DFT results

Compound & Symmetry & Case & Theory & Remark & Highest optical phonon frequency at Γ [1/cm] & expt. \\
\hline
Sn1 V1 & R-3m, rhombohedral & on the lattice of SiSn & DFT (r2SCAN) & without LO-TO splitting & 426 & - \\
AlB2 & P6/mmm & +2.4% uniaxial strain along [11-20] & SG4 & doubtful; without LO-TO splitting & 977 & unstrained AlB2 (hexagonal AlB2-type, P6/mmm): highest zone-centre phonon = 980 cm⁻¹ (Raman scattering) \\
C1 Mn3 Zn1 & Pm-3m, cubic & +2.4% biaxial strain in the (110) plane & DFT (r2SCAN) & without LO-TO splitting & 656 & - \\
Hf1 Se2 Sn1 Te2 & C2/m, monoclinic & +1% biaxial strain in the (100) plane & r2SCAN+D3(BJ) & doubtful: it relaxed to a cell whose proportions differ from the given one's by over 8%; without LO-TO splitting & 199 & - \\